Within HSE06@PBE, BaNCTeCl (P21/m) is found to have a calculated band gap E_g of 3.53 eV. Ga2Al3P2As3 (Imm2, No. 44) (biaxial ε_∥ = -1%, (100) plane) was studied in GFN1-xTB (tight binding), where its V/N equals 21.9 Å³/atom. In4Ga2P3As3 (Cm, No. 8) (biaxial ε_∥ = -1.5%, (001) plane) was studied in PET-OMat-S+D3(BJ) (machine-learned potential), where its V/N equals 24.6 Å³/atom. Li5Fe2Ni5O12 (C2, No. 5) was studied in PBE+U, where its magnetic moment per atom equals 0.71 Bohr magnetons per atom. Within vdW-DF-C09, GaAlBAs3 (P63mc, No. 186) is found to have an electronic density of states near the Fermi level (within about 0.4 eV) of 0.358 states/eV per atom. InSbSeTe2 (R3m, No. 160) (biaxial ε_∥ = -4.5%, (0001) plane) was studied in PBE+D3(BJ), where its V/N equals 27.8 Å³/atom. Within revPBE, TaTiCN (R3m, No. 160) is found to have a V/N of 10.7 Å³/atom. Within PW91, MnFe3 (Pmm2, No. 25) is found to have a frequency of the lowest Γ-point optical mode (negative values denote imaginary frequencies) of 166.1 cm^-1. Within DFT-PBE, CsCl-type RuAl (ε_biax = +2.4% in the (001) plane, all other strains zero) is found to have an electronic density of states near the Fermi level (within about 0.2 eV) of 0.849 states/eV per atom, an average electron speed at the Fermi level of 5.234 10⁵ m/s, an elastic strain energy of 21.20 meV per atom and a ⟨σ_∥⟩ (tension positive) of 9.765 GPa. Au2Cu2In3Sn (Pmm2, No. 25) (biaxial ε_∥ = +2%, (010) plane) was studied in DFT-PBE, where its V/N equals 20.6 Å³/atom. ZrPb4Ge5 (I-4, No. 82) was studied in LAK, where its calculated band gap E_g equals 0.25 eV. Cd5Pb3Te8 (Cm) was studied in PET-OMAD-S (machine-learned potential), where its modulus of rigidity (Hill average) equals 5.72 GPa, its Young's modulus (Voigt–Reuss–Hill average) equals 15.83 GPa, its Poisson's ratio (Hill) equals 0.385, its longitudinal wave velocity of the polycrystalline aggregate equals 2.155 km/s, its aggregate shear-wave velocity V_S equals 0.932 km/s and its Debye characteristic temperature from elastic data equals 96.04 K. Within DFT-PBEsol, VN (P63/mmc, No. 194) (remark: without LO-TO splitting) is found to have a maximum zone-center phonon frequency (no LO-TO splitting) of 636 cm^-1. 2H-WTe2 was studied in r2SCAN+rVV10, where its bulk modulus B equals 41 GPa. Within DFT-PBEsol, Nb4C3 (R3m) is found to have a unit cell dimension a of 3.117 angstrom, a unit-cell parameter c of 30.48 angstrom, a mass density of 7.918 g/cm^3 and a ⟨d_NN⟩ of 2.183 angstrom. Fe2CoNi (R-3m) was studied in vdW-DF-cx, where its electronic density of states near the Fermi level (within about 0.2 eV) equals 1.413 states/eV per atom, its average electron speed at the Fermi level equals 2.280 10⁵ m/s, its near-E_F spin polarization equals -24.06 % and its largest local magnetic moment (spin contribution) equals 2.240 μ_B. Mg6ZnO7 (C2/m, No. 12) (biaxial ε_∥ = -1%, (100) plane) was studied in DFT-PBE, where its calculated band gap E_g equals 3.88 eV. Within DFT-r2SCAN, VNbSiN (R3m, No. 160) is found to have a calculated band gap E_g of 0.00 eV. Mn2Ir2SnSi (Pmn21, No. 31) (biaxial ε_∥ = -2%, (001) plane) was studied in DFT-PBE, where its maximum distance from Sn to its first-shell neighbors equals 2.923 angstrom and its strain along the (001) plane normal equals 2.158 %. Within PBEsol+U, ZrSiO4 (C2, No. 5) is found to have a calculated band gap E_g of 4.96 eV. In experiments on ZrSiO4 (I41/amd), the band gap is 7.1 eV (estimate from synchrotron-excited luminescence spectra). Within DFT-PBE, an ultrathin sheet of SnS2 is found to have an ionisation energy of 6.82 eV. Within DFT-PBE, NbSi5C6 (P3m1, No. 156) (biaxial ε_∥ = +0.8%, (0001) plane) is found to have a calculated band gap E_g of 0.00 eV. WMoO6 (P21, No. 4) (biaxial ε_∥ = +2.4%, (001) plane) was studied in DFT-PBEsol (remark: without LO-TO splitting), where its maximum zone-center phonon frequency (no LO-TO splitting) equals 1014 cm^-1. PbSnSSe (R3m, No. 160) was studied in DFT-PBEsol, where its V/N equals 33.5 Å³/atom.